compound & space group & functional & remark & Debye temperature (Θ_D) [K] & measured \\
\hline
chalcopyrite copper indium ditelluride & - & r²SCAN0 & - & 209 & Debye temperature = 191 K (calorimetric, low-temperature heat capacity) \\
rock-salt zirconium monocarbide & - & r²SCANh & - & 727 & Debye temperature = 649 K (calorimetric, per gram-atom basis, average or preferred value, low-temperature heat capacity) \\
YGG garnet & - & PBE0 & - & 581 & Debye temperature = 585 K (garnet, from elastic constants) \\
ferroselite (iron diselenide) & - & hybrid DFT (HSE06) & - & 477 & Debye temperature = 366 K (calorimetric) \\
vanadium hemicarbide & Pbcn & hybrid DFT (HSE06) & - & 730 & V2C (phase not stated): Debye temperature = 490 K (calorimetric, low-temperature specific heat) \\
Heusler SnHfNi2 & - & r²SCANh & - & 317 & Debye temperature = 280 K (Heusler) \\
YNiC2 & Amm2 & hybrid DFT (HSE06) & - & 617 & YNiC2 (Cm): Debye temperature = 582 K (calorimetric, relaxation calorimetry) \\
YB6 & Pm-3m & HSEsol & - & 730 & Debye temperature = 570 K (diffraction, x-ray) \\
hcp cadmium metal & - & PBE0 & - & 232 & Debye temperature = 168 K (from elastic constants) \\
tetraboron carbide & Cm & PBE0 & - & 1557 & B4C (rhombohedral, R-3m): Debye temperature = 1300 K \\
GGG (GGG) & - & PBE0 & - & 513 & Debye temperature = 520 K \\
AlB2-type chromium diboride & - & HSEsol & - & 1075 & Debye temperature = 726 K \\
zinc-blende cuprous iodide & - & HSE06+D3 & - & 175 & Debye temperature = 181 K (zincblende) \\
layered LiVO2 & R-3m & PBE0 & - & 699 & - \\
rock-salt lithium hydride & - & HSE06+D3 & - & 1308 & Debye temperature = 953 K (0 to 300 K, calorimetric, 7LiH, average over temperature range) \\
tetragonal strontium molybdate(VI) & - & HSE06+D3 & - & 382 & Debye temperature = 252 K (scheelite, from elastic constants) \\
CaFe4Sb12 & Im-3 & r²SCANh & perhaps far from converged in the k-mesh & 311 & - \\
HgPt & P4/mmm & HSEsol & - & 205 & HgPt (tetragonal, P4/mmm): Debye temperature = 206 K (199Hg Mössbauer recoil-free fraction) \\
full-Heusler SnNbNi2 & - & r²SCAN0 & - & 367 & Debye temperature = 208 K (Heusler) \\
zinc-blende cadmium(II) sulfide & F-43m & r²SCAN0 & - & 224 & CdS (P63mc): Debye temperature = 219 K \\
α-titanium silicocarbide & - & PBE0 & - & 856 & Debye temperature = 813 K (312 MAX phase, from elastic constants) \\
Fe2LuO4 & R-3m & r²SCANh & - & 440 & - \\
α-NbO2 & I41/a & r²SCAN0 & - & 624 & Debye temperature = 591 K (single crystal, 295 K, from elastic constants, ultrasonic pulse transit times) \\
AlNaGe & P4/nmm & B3LYP & - & 297 & - \\
LiAlO2 & P41212 & r²SCAN0 & - & 706 & LiAlO2 (phase not stated): Debye temperature = 676 K (calorimetric, low-temperature heat capacity) \\
chalcopyrite copper indium selenide & - & B3LYP & - & 234 & Debye temperature = 218 K (chalcopyrite) \\
thallium gallium ditelluride & I4/mcm & HSEsol & - & 161 & Debye temperature = 155 K (TlSe type) \\
trirutile cobalt(II) antimonate & - & r²SCANh & - & 588 & - \\
KF & Fm-3m & hybrid DFT (HSE06) & - & 330 & Debye temperature = 335 K (from measurements near half the Debye temperature) \\
skutterudite Os4LaSb12 & - & r²SCANh & - & 300 & Debye temperature = 270 K (single crystal, calorimetric, relaxation calorimetry) \\
skutterudite cobalt triantimonide & - & r²SCAN0 & - & 358 & Debye temperature = 307 K (skutterudite) \\
rock-salt europium(II) oxide & - & PBE0 & - & 352 & Debye temperature = 350 K \\